AlGaTe2 (space group Cm)
functional: HSE06+D3
mean atomic volume: 31.3 Å^3/atom

AgCuAl4 (space group C2/m)
functional: mBEEF
D(E) averaged from about 0.2 eV below to about 0.2 eV above EF: 0.334 states/eV per atom

RbGeO (space group I4/mmm), 3 GPa
functional: DFT (r2SCAN)
mean atomic volume: 23.5 Å^3/atom

tungsten dioxide (space group C2/c)
functional: rev-vdW-DF2
mean atomic volume: 11.2 Å^3/atom
experiment: WO2 (P21/c): volume = 11.09 Å³/atom (diffraction)

zirconium germanate (space group P4/nbm), (001) plane strained biaxially by +2%
functional: DFT (r2SCAN)
ΔE vs. the undeformed cell: 11.16 meV per atom
⟨σ∥⟩ (tension positive): 8.393 GPa

Heusler TaCo2Al, (110) plane strained biaxially by -1%
functional: DFT (PBEsol)
orbital contribution to the magnetic moment of the most magnetic element: 0.052 μB
ΔE vs. the undeformed cell: 3.615 meV per atom
⟨σ∥⟩ (tension positive): -4.299 GPa

Sc2Ti3N4 (space group P-3m1), (0001) plane strained biaxially by +1%
functional: DFT (r2SCAN)
D(E) averaged from about 0.2 eV below to about 0.2 eV above EF: 0.411 states/eV per atom
ΔE vs. the undeformed cell: 3.129 meV per atom
⟨σ∥⟩ (tension positive): 4.819 GPa

Cu3SeF8 (space group C222)
functional: DFT (r2SCAN)
remark: doubtful
lattice parameter b: 9.903 Å

Ce2Rh3Al (space group R-3m), lattice fixed to that of La2Rh3Al
functional: DFT (PBEsol)
C13: 76.04 GPa
C33: 217.1 GPa
C44: 14.82 GPa
largest atomic spin magnetic moment: 0.362 μB
VRH Poisson's ratio: 0.344
longitudinal acoustic velocity (polycrystalline average): 4.081 km s⁻¹

AlHfTi2N4 (space group P2/m)
functional: RPA@r2SCAN
formation energy per atom: -1.57 eV per atom

Bi2AsSe2 (space group C2/m)
functional: PET-OMAD-S+D3(BJ) (machine-learned potential)
mean atomic volume: 25.0 Å^3/atom

InGaSe2 (space group P3m1)
functional: TASK
me*: 0.19 m_e

hafnium oxide (space group Pbcn), -0.75% [001] uniaxial strain
functional: DFT (r2SCAN)
mean atomic volume: 12.1 Å^3/atom
experiment: unstrained HfO2 (P21/c): volume = 11.53 Å³/atom (diffraction)

FeRhO4 (space group I41md)
functional: DFT (PBEsol)
volumetric mass density: 6.535 g/cm³
average nearest-neighbor distance ⟨dNN⟩: 1.861 Å
a-axis length: 6.189 Å
unit-cell edge length c: 5.911 Å
average distance from the Rh site to its 6 nearest neighbors: 1.938 Å

NiAgCu2In2 (space group P3m1)
functional: hybrid DFT (HSE06)
formation energy per atom: -0.06 eV per atom

Ni3Ge4 (space group R-3m)
functional: mBEEF
remark: doubtful: it includes the strain energy of another functional's geometry
formation energy per atom: -0.29 eV per atom

HfNb9 (space group P4/mmm)
functional: DFT (PBEsol)
D(E) averaged from about 0.2 eV below to about 0.2 eV above EF: 1.545 states/eV per atom

Fe6AlGaSi4 (space group P6/mmm)
functional: DFT (PBEsol)
K0: 182 GPa

Pt5NiAs (space group P4/mmm)
functional: DFT (PBEsol)
remark: doubtful
MAE per atom (> 0 for easy axis): -0.390 meV per atom
magneto-crystalline anisotropy energy (MAE) per volume (positive values favour an easy axis): -4.109 MJ/m³

Mg2Cd2SeTe3 (space group Amm2)
functional: DFT (PBEsol)
median optical excitation energy: 4.565 eV

WMo2Pt (space group Amm2)
functional: TPSS
D(E) averaged from about 0.2 eV below to about 0.2 eV above EF: 0.822 states/eV per atom

Au5Al (space group P4/mmm), (001) plane strained biaxially by +1.6%, remaining dimensions unchanged
functional: DFT (r2SCAN)
D(E) averaged from about 0.2 eV below to about 0.2 eV above EF: 0.283 states/eV per atom
ΔE vs. the undeformed cell: 6.928 meV per atom
⟨σ∥⟩ (tension positive): 3.920 GPa

AgAuS (space group C2/c)
functional: PET-OMat-S+D3(BJ) (machine-learned potential)
θD from the mean sound velocity: 132.6 K

Ag3AsO4 (space group R3c), +0.5% uniaxial strain along [11-20]
functional: DFT (r2SCAN)
calculated minimum vertical band gap: 0.459 eV
experiment: unstrained Ag3AsO4 (P-43n): band gap = 1.55 eV (powder, diffuse reflectance)